DFT results

Nb<sub>2</sub>TaGe<sub>6</sub> [C222] was studied in DFT-r2SCAN, where its lattice constant a equals 4.975 Å, its lattice constant b equals 8.622 Å, its lattice constant c equals 6.763 Å, its density equals 9.187 g/cm³ and its mean distance to the nearest neighbour equals 2.664 Å.
Within DFT-r2SCAN, SrPdPt2O6 [Cmmm] (+4.5% biaxial strain in the (100) plane) is found to have a lattice constant a of 7.097 Å, a lattice constant b of 10.88 Å, a lattice constant c of 3.364 Å, a density of 8.698 g/cm³, a mean distance to the nearest neighbour of 2.076 Å and a shortest distance from Pd to its first shell of neighbours of 2.061 Å.
Cu2ZnGeTe3S [Cm] was studied in DFT-r2SCAN, where its lattice constant a equals 8.230 Å, its lattice constant b equals 8.302 Å, its lattice constant c equals 7.087 Å, its density equals 5.691 g/cm³, its mean distance to the nearest neighbour equals 2.404 Å and its β of the conventional cell equals 125.0 °.
Hf<sub>6</sub>CNO [P312] (-1.5% strain applied along the [1-100] axis) was studied in DFT-r2SCAN, where its lattice constant a equals 5.550 Å, its lattice constant c equals 5.156 Å, its density equals 13.31 g/cm³, its mean distance to the nearest neighbour equals 2.240 Å, its shortest distance from O to its first shell of neighbours equals 2.271 Å and its longest distance from O to its first shell of neighbours equals 2.305 Å.
Cd2ZnS3 [Imm2] was studied in DFT-PBEsol, where its lattice constant a equals 3.987 Å, its lattice constant b equals 12.03 Å, its lattice constant c equals 5.700 Å, its density equals 4.693 g/cm³ and its mean distance to the nearest neighbour equals 2.390 Å.
CSe [Pnma] was studied in HSE06+D3 (remark: doubtful: two programs disagree under rVV10), where its lattice constant a equals 8.447 Å and its lattice constant c equals 4.449 Å.
Within DFT-r2SCAN, SrSiO3 [Pm-3m] (at 5 GPa) is found to have a lattice constant a of 3.632 Å, a density of 5.672 g/cm³, a mean distance to the nearest neighbour of 1.967 Å, a shortest distance from Sr to its first shell of neighbours of 2.568 Å, a longest distance from Sr to its first shell of neighbours of 2.568 Å and a change in volume of -2.064 %. As measured, SrSiO3 (monoclinic, C2/c) at ambient pressure has a density of 3.65 g/cm³.
Within DFT-r2SCAN, Al<sub>2</sub>VTi<sub>3</sub>N<sub>2</sub> [P3m1] is found to have a lattice constant a of 2.942 Å, a lattice constant c of 13.50 Å, a density of 4.535 g/cm³ and a mean distance to the nearest neighbour of 2.232 Å.
B3 magnesium selenide (+2.4% isotropic strain within the (111) plane) was studied in DFT-r2SCAN, where its lattice constant a equals 6.007 Å, its density equals 3.168 g/cm³, its mean distance to the nearest neighbour equals 2.581 Å, its shortest distance from Se to its first shell of neighbours equals 2.581 Å, its longest distance from Se to its first shell of neighbours equals 2.609 Å and its strain normal to the (111) plane equals -1.808 %. In the lab, unstrained MgSe (cubic) shows a density of 4.2 g/cm³.
Ir<sub>2</sub>Zr<sub>2</sub>La [I4/mmm] (at p = 1 GPa) was studied in DFT-r2SCAN, where its lattice constant a equals 4.555 Å, its lattice constant c equals 10.93 Å, its density equals 10.34 g/cm³, its mean distance to the nearest neighbour equals 2.813 Å, its shortest distance from Zr to its first shell of neighbours equals 2.688 Å and its longest distance from Zr to its first shell of neighbours equals 2.688 Å.
Within DFT-r2SCAN, SrGa4O7 [C2/c] is found to have a lattice constant a of 13.49 Å, a lattice constant b of 9.215 Å, a lattice constant c of 5.712 Å, a density of 4.653 g/cm³, a mean distance to the nearest neighbour of 1.878 Å and a β of the conventional cell of 105.8 °. Measurements on it find a = 13.462, b = 9.22, c = 5.708 Å (powder XRD, on the paper's own axes).
PtTa [P4/mmm] was studied in DFT-r2SCAN, where its lattice constant a equals 2.806 Å, its lattice constant c equals 4.107 Å, its density equals 19.31 g/cm³ and its mean distance to the nearest neighbour equals 2.806 Å.
1T-tantalum(IV) selenide [P-3m1] was studied in r2SCAN+D3(BJ), where its lattice constant a equals 3.482 Å, its lattice constant c equals 6.279 Å, its density equals 8.537 g/cm³, its mean distance to the nearest neighbour equals 2.590 Å, its shortest distance from Ta to its first shell of neighbours equals 2.590 Å and its longest distance from Ta to its first shell of neighbours equals 2.590 Å. Experimentally, it has a = 3.475, c = 6.278 Å (powder XRD) and a density of 8.569 g/cm³ (1T).
Within DFT-r2SCAN, RhScLiSb [F-43m] is found to have a lattice constant a of 6.412 Å, a density of 6.969 g/cm³ and a mean distance to the nearest neighbour of 2.776 Å.
Within rev-vdW-DF2, HgGaCl [P3m1] is found to have a lattice constant a of 4.218 Å, a lattice constant c of 5.515 Å, a density of 5.974 g/cm³ and a mean distance to the nearest neighbour of 2.872 Å.
Within DFT-r2SCAN, HfLaNO<sub>2</sub> [I2<sub>1</sub>2<sub>1</sub>2<sub>1</sub>] is found to have a lattice constant a of 5.856 Å, a lattice constant b of 5.864 Å, a lattice constant c of 8.103 Å, a density of 8.675 g/cm³, a mean distance to the nearest neighbour of 2.175 Å and a mean distance from Hf to its 6 nearest neighbours of 2.123 Å.